Task: estimate the HSE06+D3(BJ) result for monoclinic C6H4N2Se (P2_1/c) (under 3 GPa).
Answer: volume 10 Å³ per atom
Experiment gives C6H4N2Se (P21/c) at ambient pressure a volume of 12.63 Å³/atom (291 K, diffraction).